Cs8O(N3)3(SeO4)F (space group P1) | r²SCAN+rVV10 | formation energy per atom: -0.97 eV per atom
ScIn3S6 (space group I-4m2) | r²SCAN+rVV10 | magnetic moment: 0.00 μ_B/atom
Ca1 F12 Si2 Sr1 (space group R3̄m) | G0W0@r²SCAN, before the exciton | theoretical G0W0 band gap without excitonic effects: 12.92 eV
Ba2 S5 Zn1 Zr1 (space group Pnma) | DFT-r2SCAN | formation energy per atom: -1.94 eV per atom
Ti2FeNiPbSb (space group R3m) | DFT-PBEsol | bulk modulus: 134 GPa
Al12 Be2 Na2 Ni7 O36 Y1 (space group Pm) | DFT-r2SCAN (remark: the magnetic order is undecided) | magnetic moment: 0.05 μ_B/atom
Eu1 Nb2 V2 (space group P3̄m1) | DFT-r2SCAN (remark: the magnetic order is undecided) | magnetic moment: 0.00 μ_B/atom
iron(II,III) oxide (space group P2₁/m) | r²SCAN+U | highest magnetic moment on any atom: 3.96 Bohr magnetons | saturation magnetisation μ_0M_s: 0.00 T | energy gain of the FM state over the most stable alternative spin configuration: -171.1 meV per magnetic atom [experimental value: Fe3O4 (Fd-3m): ordered moment = 3.82 μB (for Fe, A site, polarized neutron diffraction); Fe3O4 (magnetite, Fd-3m): saturation magnetisation = 0.603 T (298 K)]
(2 1 1) Hg1 K1 Sn1 surface (space group C2/m) | r²SCAN+rVV10 | work function φ: 3.32 eV
N4 Tb1 Ti1 V1 (space group Pna2₁) | r²SCAN+rVV10 (remark: 4f moments left out) | magnetic moment: 0.00 μ_B/atom
BaSrCrRuO6 (space group P63mc) | DFT-r2SCAN | highest magnetic moment on any atom: 1.81 Bohr magnetons | saturation magnetisation μ_0M_s: 0.37 T
Cs3SI (space group Pnma) | DFT-r2SCAN | volume per atom: 55.0 Å³ per atom
NiTa2O6 (space group P42/mnm) | r²SCAN+U | volume per atom: 11.3 Å³ per atom [experimental value: volume = 11.33 Å³/atom (diffraction)]
As2 C1 Ca5 (space group Pbam) | r²SCAN+rVV10 (remark: the magnetic order is undecided) | highest magnetic moment on any atom: 0.11 Bohr magnetons | saturation magnetisation μ_0M_s: 0.00 T
C1 Ga1 Mn3 (space group Pm3̄m) | DFT-r2SCAN | volume per atom: 12.6 Å³ per atom [experimental value: volume = 11.83 Å³/atom (diffraction)]
B13 H11 Mg1 (space group C2/m) | DFT-r2SCAN | formation energy per atom: -0.24 eV per atom